First-principles data

| formula | space group | case | theory | remark | result | expt. |
|---|---|---|---|---|---|---|
| Y3AlHf2N4 | Cm, monoclinic | - | BEEF-vdW | - | volume 15.6 Å³/atom | - |
| α-GeTe | R3m | at 1.5 GPa | HSE06 | - | calculated smallest direct gap 0.883 eV | - |
| BaCu2O2 | I41/amd, tetragonal | - | GGA-PBEsol | - | lowest optical phonon at the zone centre (negative if imaginary) 46.05 cm⁻¹ | - |
| Sc2GaN3 | C2/m, monoclinic | - | r²SCAN | - | lowest optical phonon at the zone centre (negative if imaginary) -41.68 cm⁻¹ | - |
| Nb5In | P4/mmm, tetragonal | +2.4% biaxial strain in the (001) plane | AM05 | - | volume 18.5 Å³/atom | - |
| InPd | P63/mmc | on the lattice of InCu | r²SCAN | - | density of states within about 0.2 eV of the Fermi level 0.337 states/eV per atom; mean Fermi velocity 9.570 10⁵ m/s | - |
| Ti2InN | R-3m | - | HSE06 | - | volume 14.1 Å³/atom | - |
| CaGd2InS | P4/mmm, tetragonal | - | PBEsol+SOC | not the ground state | density of states within about 0.2 eV of the Fermi level 1.193 states/eV per atom; largest spin moment on one atom 6.760 μB; largest orbital moment on one atom, in size 0.150 μB | - |
| LiCuGa2Se3S | Cm, monoclinic | - | DD-r2SCANH | - | calculated band gap 1.95 eV | - |
| MgCd4S5 | R3m, rhombohedral | -2.4% biaxial strain in the (11-20) plane | PBE0 | - | calculated smallest direct gap 3.012 eV; energy relative to the unstrained cell 8.215 meV/atom; mean in-plane stress, positive in tension -2.181 GPa | - |
| YAgTeSe | Cmm2, orthorhombic | - | TASK | - | mean electron mass 0.39 m_e | - |
| Sr3Sc2Cu2O5Se2 | I4/mmm, tetragonal | - | MACE-MPA-0+D3(BJ) (machine-learned potential) | - | energy of formation -2.56 eV/atom | - |
| CdGeAsP | I212121 | - | GGA-PBEsol | - | volume 23.5 Å³/atom | - |
| CaZn2GaSi | I4mm, tetragonal | - | GGA-PBEsol | - | elastic constant C33 157.7 GPa; elastic constant C44 58.57 GPa; Poisson's ratio (Hill average) 0.217; longitudinal speed of sound in a polycrystal 5.294 km/s; transverse speed of sound in a polycrystal 3.182 km/s; elastic Debye temperature 401.4 K | - |
| tantalum pentoxide (Ta2O5) | Pmmn, orthorhombic | -2% biaxial strain in the (001) plane | PET-OMat-S (machine-learned potential) | - | volume 13.8 Å³/atom | unstrained Ta2O5 (Pmmm): volume 12.73 Å³/atom (diffraction) |
| CsK4CuO2S | P4/mmm, tetragonal | on the lattice of RbK4CuO2S | r²SCAN | - | lowest optical phonon at the zone centre (negative if imaginary) 47.90 cm⁻¹ | - |